When ZrGeO4 (I41/a) is measured, the highest zone-centre phonon is 802 cm⁻¹ (powder, Raman spectroscopy).
Task: estimate the DFT (PBEsol) result for ZrGeO₄ [Cmmm, #65] (remark: without LO-TO splitting).
Answer: maximum zone-center phonon frequency (no LO-TO splitting) 781 1/cm

Task: estimate the MACE-MPA-0 (machine-learned potential) result for Au7Co [Fm-3m] (remark: not the ground state).
Answer: heat of formation 0.14 eV/atom

Q: What does PET-OMat-S (machine-learned potential) give for Ni₅SiAs [P4/mmm, #123]?
A: The heat of formation is -0.34 eV/atom.

Task: estimate the DFT (PBEsol) result for ordered Ba₀.₅Sr₀.₅CaSb [I4mm, #107].
Answer: volume per atom 34.8 Å^3/atom

Q: What does DFT (PBEsol) give for Nb4AuC2S [P-6m2]?
A: The second-order elastic constant C33 is 326.9 GPa, the second-order elastic constant C44 is 110.2 GPa, the isotropic Poisson ratio (VRH) is 0.297, the longitudinal sound velocity v_l (polycrystalline) is 6.174 km/s, the isotropic aggregate V_S is 3.317 km/s and the Debye temperature derived from elastic moduli is 457.6 K.

Experimentally, unstrained BN (h-BN, P63/mmc) has a band gap of 6.1 eV.
Q: What does MN15 give for h-BN [P63/mmc] (-1.2% biaxial strain in the (0001) plane)?
A: The calculated E_g is 7.08 eV.

When unstrained MgCO3 (trigonal) is measured, the refractive index is 1.7 (at 589 nm, higher of two listed values).
Q: What does G0W0+BSE give for MgCO3 [P321] (-1% uniaxial strain along [0001])?
A: The binding energy of the lowest zero-momentum exciton is 2.999 eV, the energy of the first bright exciton is 7.234 eV and the RI at 589 nm (incl. excitons) is 1.650.

Task: estimate the r2SCAN meta-GGA result for intermetallic VRuPtAu [Pmmm, #47] ((100) plane strained biaxially by +3%, remaining dimensions unchanged) (remark: doubtful).
Answer: minimum optical phonon frequency ω_min at the Γ point (imaginary modes negative) 72.06 1/cm